Computed values

ordered Sn0.5Ge0.5Si2N4 (Pm, No. 6) | r²SCAN | atomic volume: 12 Å³/atom
SbAl7P2As6 (Pm, No. 6) | PBEsol | atomic volume: 23 Å³/atom
KOH (R3m, No. 160) | PBEsol | atomic volume: 15 Å³/atom [measured: KOH (P21/c): volume = 14.04 Å³/atom (diffraction)]
C2H6Mg (P21/c, No. 14) | r²SCAN+D3(BJ) | atomic volume: 8 Å³/atom
Y5CoHg4 (P4/mmm, No. 123), under 1 GPa | HSE06 | atomic volume: 24 Å³/atom
Ru4CoNi3 (Imm2, No. 44), under 10 GPa | r²SCAN | atomic volume: 12 Å³/atom
Fe3Pt12Al (P4/mmm), +2.25% biaxial strain in the (001) plane | HSE06 (remark: doubtful) | atomic volume: 15 Å³/atom
Ti3Te4 (C2/m, No. 12) | PET-OMat-S (machine-learned potential) | atomic volume: 24 Å³/atom
rock-salt UAs | PBEsol | atomic volume: 23 Å³/atom [measured: volume = 23.96 Å³/atom (diffraction)]
ordered Ge0.875Si0.125 (P-43m, No. 215) | PBEsol | atomic volume: 23 Å³/atom
BaAl2NbO6 (I-42m, No. 121) | PBEsol | atomic volume: 11 Å³/atom
CdHgSe2 (P4/mmm) | r²SCAN | atomic volume: 23 Å³/atom
Zr4CoGa3 (Pmm2, No. 25) | r²SCAN | atomic volume: 18 Å³/atom
CePd2In (Fm-3m, No. 225) | AM05 | atomic volume: 20 Å³/atom [measured: CePd2In (P63/mmc): volume = 21.32 Å³/atom (diffraction)]
Hf3GaC (Pm-3m, No. 221) | PET-OMat-S (machine-learned potential) | atomic volume: 18 Å³/atom
CFN (Pmmn, No. 59), under 1.5 GPa | rVV10 | atomic volume: 14 Å³/atom
TaCo2 (Fd-3m), spins alternating (001) planes | PBEsol | atomic volume: 12 Å³/atom [measured: TaCo2 (Fd-3m): volume = 12.59 Å³/atom (diffraction)]
MoP2 (Cmc21, No. 36), under 3 GPa | PET-OMat-S (machine-learned potential) | atomic volume: 15 Å³/atom
C26H10N4 (P-1, No. 2) | rVV10 (remark: doubtful: two programs disagree under rVV10) | atomic volume: 11 Å³/atom [measured: volume = 12.45 Å³/atom (100 K, diffraction)]
Se (Cmme), at 4.5 GPa | r²SCAN+rVV10 (remark: doubtful: the cell's symmetry or starting geometry may have kept it from a lower structure) | atomic volume: 22 Å³/atom [measured: Se (P21/c) at ambient pressure: volume = 30.13 Å³/atom (diffraction)]
VAl2Fe (I-4m2, No. 119) | PBEsol | atomic volume: 13 Å³/atom
Mg2Ag3Cd3 (P-6m2), +1.6% uniaxial strain along [1-100] | r²SCAN | atomic volume: 19 Å³/atom
Hf5ZrSe3 (R3, No. 146) | HSE06 | atomic volume: 21 Å³/atom
Ba2LuBiO6 (C2/m, No. 12) | r²SCAN | atomic volume: 16 Å³/atom
InCdGaF6 (P312, No. 149) | PBEsol | atomic volume: 17 Å³/atom
Cd4HgSTe4 (Cm) | Stillinger-Weber (force field) | atomic volume: 32 Å³/atom
Al4NP2As (P3m1, No. 156), under 7.5 GPa | GFN1-xTB (tight binding) | atomic volume: 18 Å³/atom
Sr2SnI6 (R-3m), at 3 GPa | PET-OMAD-S+D3(BJ) (machine-learned potential) | atomic volume: 35 Å³/atom
CaLiGa3 (I-4m2, No. 119), uniaxially strained by -3% along [100] | PET-OMAD-S (machine-learned potential) | atomic volume: 19 Å³/atom
Nb2Ir3 (I4/mmm, No. 139) | PET-OMat-S (machine-learned potential) | atomic volume: 16 Å³/atom
ZnPo (F-43m, No. 216) | r²SCAN | atomic volume: 32 Å³/atom [measured: volume = 31.39 Å³/atom (diffraction)]
AuPt2CoGe2 (P-6m2, No. 187) | PBEsol | atomic volume: 15 Å³/atom